Calculated properties

1. CO2 (space group Pa-3), at 2 GPa: MS2 (remark: doubtful) hole eff. mass (directional harmonic avg.) 4.095 m₀
2. La$_5$Y$_3$Sb$_8$ (space group R$\bar{3}$m, No. 166): PET-OMAD-S (machine-learned potential) mean atomic volume 32.0 A^3/atom
3. MoW$_2$S$_4$Se$_2$ (space group P$\bar{3}$m1, No. 164): rev-vdW-DF2 density of states within about 0.2 eV of the Fermi energy 0.392 states/eV per atom
4. Ni$_2$Pd$_4$Ge$_3$ (space group Amm2, No. 38), -2% isotropic strain within the (001) plane: r2SCAN meta-GGA distance from nickel to the furthest atom in its first coordination sphere 3.107 Å
5. C36H30N4 (space group P-1): DFT-LDA (remark: doubtful: the cell isn't fully relaxed) mean atomic volume 8.9 A^3/atom; vs expt.: volume = 10.29 Å³/atom (296 K, diffraction)
6. SrCaZr$_2$O$_6$ (space group P4/mmm, No. 123): G0W0+BSE ground-state direct-exciton binding energy 0.621 eV, reflectance at 589 nm 12.32 %, refractive index at 589 nm 2.082
7. Fe$_2$CoNi (space group P$\bar{6}$m2, No. 187): DFT-LDA density of states within about 0.2 eV of the Fermi energy 1.649 states/eV per atom, mean Fermi speed 2.109 10⁵ m/s, spin polarization around the Fermi energy 14.26 %, maximum atom-resolved spin moment 1.888 μB
8. TlICl$_6$ (space group R$\bar{3}$m, No. 166): DFT-LDA calculated lowest direct bandgap 2.142 eV
9. FeIr$_6$Cu (space group P4/mmm, No. 123): GGA-PBEsol incompressibility 229 GPa
10. Pd$_7$Si (space group Fm$\bar{3}$m, No. 225): PET-OMat-S (machine-learned potential) ΔE$_f$ -0.21 eV atom⁻¹
11. HfGeO$_4$ (space group Cmmm, No. 65), (100) biaxial strain, ε$_∥$ = -3.6%, ε$_⊥$ = 0: r2SCAN meta-GGA calculated lowest direct bandgap 2.518 eV
12. BaSrGeS$_4$ (space group P2$_1$/m, No. 11), [100] axis strained uniaxially by -1.6%: MACE-MPA-0 (machine-learned potential) mean atomic volume 27.3 A^3/atom